Computed values

Within optB86b-vdW, AlB2-type magnesium diboride in P6/mmm is found to have a C33 of 265 GPa, a C44 of 72.6 GPa and a C66 of 184 GPa.
Na2Zn3(SeO3)4 in C2/c was studied in BLYP, where its ΔE_f equals -1.21 eV atom⁻¹.
MnB4 in P21/c was studied in PBE+D3, where its shear modulus (isotropic average) equals 251 GPa, its polycrystalline elastic modulus E equals 584 GPa, its isotropic Poisson ratio ν equals 0.162, its C11 equals 551 GPa, its C12 equals 92.6 GPa and its C13 equals 109 GPa.
D019 Mg0.75Cd0.25 was studied in r2SCAN0, where its ΔE_f equals -0.09 eV atom⁻¹. Experimentally, it has a formation enthalpy of -22.6 kJ/mol for Mg3Cd, or -0.0586 eV/atom (298 K).
B4C in Cm (on the r2SCAN structure) was studied in r2SCAN with independent particles and HSE06's gap, where its high-frequency dielectric constant ε_∞ equals 6.64.
Ba2BiInSe5 in Cmc21 (on the r2SCAN+rVV10 structure) was studied in HSE06 hybrid DFT, where its computed band gap equals 1.78 eV. In the lab, it shows a band gap of 1.4 eV.
Within HSE06+D3, skutterudite LaRu4P12 is found to have a net spin moment of 0.00 μB per atom.
LiTi2O4 spinel was studied in DFT (PBE), where its ΔE_f equals -2.86 eV atom⁻¹.
Within DFT (PBEsol), Zn2In2S5 in R3m is found to have an a-axis length of 3.855 Å and a lattice parameter c of 45.286 Å. Experimentally, it has a = 3.85, c = 46.27 Å (IIIa, 300 K).
Mg7Si4O14(OH)2 in C2 was studied in vdW-DF3-opt2, where its a-axis length equals 10.232 Å, its unit-cell parameter b equals 11.645 Å, its lattice parameter c equals 5.690 Å and its β angle equals 126.48 deg.
Within RPBE, CaTiSiO5 in C2/c is found to have a ΔE_f of -2.87 eV atom⁻¹. As measured, CaTiSiO5 (sphene) has a formation enthalpy of -2603 kJ/mol, or -3.3718 eV/atom (298.15 K).
Ni2SiO4 in Fd-3m was studied in r2SCAN meta-GGA, where its ΔE_f equals -1.96 eV atom⁻¹. Experimentally, it has a formation enthalpy of -328 kcal/mol (spinel, 298 K).
sperrylite (platinum diarsenide) was studied in r2SCAN0, where its C33 equals 380 GPa, its C44 equals 95.2 GPa and its C66 equals 95.2 GPa.
Within B3LYP, Nd2Ti2O7 in P21 is found to have a ΔE_f of -3.61 eV atom⁻¹.
EuGa2Se4 in Fddd was studied in HSE06 hybrid DFT, where its net spin moment equals 0.00 μB per atom.
Within BEEF-vdW, NdScO3 in Pnma is found to have an a-axis length of 5.847 Å, a unit-cell parameter b of 8.099 Å and a lattice parameter c of 5.623 Å. Experiment gives NdScO3 (Pnma) a = 5.777, b = 8.007, c = 5.581 Å (diffraction, on the paper's own axes).
spinel zinc thiochromite was studied in HSE06+D3 (remark: D3 may have made this false), where its computed band gap equals 1.65 eV.
Within G0W0@r2SCAN, iridium diselenide (IrSe2) in Pnma (on the r2SCAN structure) is found to have a computed min. direct gap of 0.90 eV.
Within revPBE+D3, Zn2MoO4(SeO3) in P21 (remark: D3 may have made this false) is found to have a volume per atom of 14.0 Å³/atom. When it is measured, the volume is 13.87 Å³/atom (293 K, diffraction).
Within r2SCAN+U with independent particles and r2SCAN+U's gap, rutile manganese difluoride (on the r2SCAN+U structure) is found to have a high-frequency dielectric constant ε_∞ of 2.35. As measured, it has an electronic permittivity of 2.25 (rutile, single crystal, along c, infrared reflectivity).
Y5Sn3 in P63/mcm was studied in DFT (PBE), where its a-axis length equals 8.974 Å and its lattice parameter c equals 6.581 Å. Experiment gives it a = 8.902, c = 6.536 Å (hexagonal, hP16).
cubic Laves phase ZrFe2 was studied in rev-vdW-DF2, where its site-resolved spin magnetic moment of Zr equals 0.36 Bohr magnetons and its site-resolved spin magnetic moment of Fe equals 1.81 Bohr magnetons. In the lab, it shows an ordered moment of -0.32 μB (single crystal, for Zr, 4.2 K, polarized and unpolarized neutron diffraction) and an ordered moment of 1.56 μB (MgCu2 type, for Fe).
L12 scandium trialuminide was studied in rVV10, where its ΔE_f equals -0.45 eV atom⁻¹. Experimentally, ScAl3 (Pm-3m) has a formation enthalpy of -174 kJ/mol (L12 ordered cubic, 300 K).
barium manganese arsenide (BaMn2As2) in I4/mmm was studied in LAK, where its site-resolved spin magnetic moment of Mn equals 4.08 Bohr magnetons. Experiment gives BaMn2As2 (I4/mmm) an ordered moment of 3.88 μB (tetragonal ThCr2Si2-type, for Mn, 10 K, neutron powder diffraction).
Within LAK, Na2MnGe2Se6 in I4/mcm is found to have a computed band gap of 1.88 eV. Measurements on it find an optical gap of 1.93 eV (an indirect gap, at an unstated temperature, by UV-vis-NIR spectroscopy).
Within r2SCAN+D4, C15 NbCo2 is found to have a net spin moment of 1.11 μB per atom.
Within DFT-LDA, rock-salt SrSe in Fm-3m is found to have a TO(Γ) frequency of 143 cm⁻¹. Measurements on SrSe (Fm-3m) find a zone-centre TO phonon of 141 cm⁻¹.
Within B3LYP, Bi2Hg3S2Cl8 in C2/m is found to have an a-axis length of 13.370 Å, a unit-cell parameter b of 7.696 Å, a lattice parameter c of 9.678 Å and a β angle of 115.74 deg. In the lab, Bi2Hg3S2Cl8 (C2/m) shows a = 12.938, b = 7.383, c = 9.261 Å (on the paper's own axes).
Within LAK, CrCl2 in Pnnm is found to have a volume per atom of 23.7 Å³/atom. Experimentally, it has a volume of 22.88 Å³/atom (diffraction).
hauerite (MnS2) in Pa-3 was studied in r2SCAN meta-GGA, where its cohesive energy per atom equals 3.75 eV atom⁻¹.
Ni2NbAl in Fm-3m was studied in LAK, where its volume per atom equals 13.6 Å³/atom.
Within r2SCAN+D3, magnesium antimonide (Mg3Sb2) in P-3m1 is found to have a ΔE_f of -0.49 eV atom⁻¹. When Mg3Sb2 (P-3m1) is measured, the formation enthalpy is -71.74 kcal/mol (α, 298 K).